Cd3Zn2S2Se3 (Cm)
functional: r2SCAN+D3(BJ)
calculated maximum gap around the Fermi energy: 1.134 eV
calculated highest occupied to lowest unoccupied eigenvalue gap: 1.134 eV

ordered In0.75Ga0.25P (R3m), selenium on the phosphorus site (site 4 of 8), 1 in 24
functional: DFT (r2SCAN)
calculated maximum gap around the Fermi energy: 0.797 eV
calculated highest occupied to lowest unoccupied eigenvalue gap: 0.000 eV
measured: In0.75Ga0.25P (P63mc): band gap = 1.6 eV (nanostructure, 10 K, photoluminescence assigned to band-to-band emission)

ordered AgInS0.5TeSe0.5 (C2)
functional: DFT (r2SCAN)
K_0: 43 GPa

Mo2Co3Si4 (Imm2), (010)-oriented surface, 17.3 Å film
functional: PBEsol+DMFT
maximum PM-phase persistent d-shell moment: 0.195 Bohr magnetons
largest instantaneous d-shell magnetic moment: 1.825 Bohr magnetons
effective mass enhancement: 1.178

ordered ZnS0.25Te0.75 (Amm2), neutral sulfur vacancy, 32-atom cell
functional: evGW0@PBEsol
calculated maximum gap around the Fermi energy: 1.721 eV
calculated highest occupied to lowest unoccupied eigenvalue gap: 1.721 eV

CaRh3Ge2 (P6/mmm)
functional: DFT (PBEsol)
elastic stiffness constant C44: 86.56 GPa
ν_H: 0.271
isotropic aggregate V_P: 5.718 km/s
aggregate shear-wave velocity V_S: 3.205 km/s
elastic-constant Debye temperature T_D: 414.9 K

Ti2Nb2C3 (C2/m), (001)-oriented surface, 5.3 Å film
functional: r2SCAN+SOC
calculated VBM–CBM gap: 0.00 eV

FeGeOS (P212121), (010)-oriented surface, 3.6 Å film
functional: DFT (r2SCAN)
net magnetization: 0.57 Bohr magnetons per atom

ordered K1.5Na0.5CuAs (Pm)
functional: DFT (r2SCAN)
length of lattice vector a: 6.054 Å
b: 5.628 Å
c-axis lattice parameter: 6.355 Å

KYO2 (P63/mmc), (11-20)-oriented surface, 3.4 Å film
functional: r2SCAN+D3(BJ)
electron affinity χ: 1.04 eV

Y3Ir2Ga9 (C2/m)
functional: optPBE-vdW
density of states within about 0.4 eV of the Fermi energy: 0.271 states/eV per atom

Sc6RuTe2 (P31m), Mo substituting for Sc (11-fold site), 1 in 18
functional: DFT (PBEsol)
density of states within about 0.4 eV of the Fermi energy: 0.852 states/eV per atom

RuB (P63/mmc), (10-10) surface, 4.9 Å film
functional: DFT (r2SCAN)
average nearest-neighbor distance: 2.108 Å
slab thickness between the outermost nuclei: 3.667 Å
shortest nearest-neighbor distance: 2.103 Å

Ti8Zn (I4/mmm), (100)-oriented surface, 8.6 Å film
functional: PET-OMat-S (machine-learned potential)
surface formation energy: 1.91 J/m2

WTiO4 (Pmc21), (110)-oriented surface, 3.6 Å film
functional: HSE12s+SOC
calculated smallest direct gap: 1.456 eV

KRbCdCl2Br2 (Cmcm)
functional: MS1
formation energy: -1.61 eV per atom

NaAuSe2 (P21/c), (010)-oriented surface, 16.7 Å film
functional: vdW-DF3-opt2
IP: 5.05 eV

Mn3Fe4 (R3m), chromium on the iron site (site 3 of 4), 6.25% Cr
functional: DFT (r2SCAN)
remark: not the ground state; doubtful
length of lattice vector a: 2.659 Å
c-axis lattice parameter: 45.66 Å
average distance from the dopant site to its 12 nearest neighbors: 2.675 Å
change in cell volume per atom: 4.068 %

cubic palladium diselenide, cadmium on the palladium site, 1 in 8
functional: SCAN+rVV10
density of states within about 0.4 eV of the Fermi energy: 0.521 states/eV per atom

ordered Ge2.5Si2.5C (P1)
functional: DFT (r2SCAN)
length of lattice vector a: 3.642 Å
b: 6.429 Å
c-axis lattice parameter: 9.719 Å

TlFeBr4 (Pnna)
functional: HISS
remark: not the ground state
highest spin magnetic moment among all atomic sites: 4.080 Bohr magnetons

CsTl3Cd2Ti2O8 (P-4)
functional: DFT-LDA
harmonic average of the effective mass of holes over crystal directions: 1.544 mₑ

RuIr (P-3m1), (10-10)-oriented surface, 4.7 Å film
functional: r2SCAN+rVV10
WF: 5.28 eV

Ni7GaP2 (I4/mmm), (100) surface, 7.2 Å film
functional: WC
WF: 4.44 eV

Nb3Mo2CrC2N4 (Cm)
functional: DFT (r2SCAN)
remark: doubtful: it includes the strain energy of another functional's geometry
enthalpy of mixing ΔH_mix from the C2/m end members Nb3Mo2CrN6 and Nb3Mo2CrC6: -20.83 meV per atom

Sr2Pt3AuSi4 (P-4m2), neutral gold vacancy, 40-atom cell
functional: hybrid DFT (HSE06)
density of states within about 0.4 eV of the Fermi energy: 0.360 states/eV per atom

MgLa3Pt2AuIn2 (Amm2), germanium on the indium site, 1 in 8
functional: r2SCAN+D3(BJ)-ATM
remark: doubtful: it includes the strain energy of another functional's geometry
substitutional energy: 0.13 eV

beta-CsBiS2 (P21/c), (001)-oriented surface, 10.8 Å film
functional: CHGNet 0.3.0+D3(BJ) (machine-learned potential)
surface formation energy: 0.33 J/m2

Ba2AuCu (Amm2), (010)-oriented surface, 6.8 Å film
functional: AM05
remark: doubtful
density of states within about 0.2 eV of the Fermi energy: 0.750 states/eV per atom

ordered In0.5Ga0.5P0.75As0.25 (P3m1), neutral antisite indium on the phosphorus sublattice (site 5 of 6), 48-atom cell
functional: r2SCAN+D3(BJ)
remark: doubtful
cell spin magnetic moment: 0.209 Bohr magnetons
highest spin magnetic moment among all atomic sites: 0.028 Bohr magnetons

PtCuZn3 (C2/c), (001)-oriented surface, 8.7 Å film
functional: AM05
WF: 4.59 eV

RuPdO4 (Cmmm)
functional: r2SCAN+rVV10
calculated VBM–CBM gap: 0.00 eV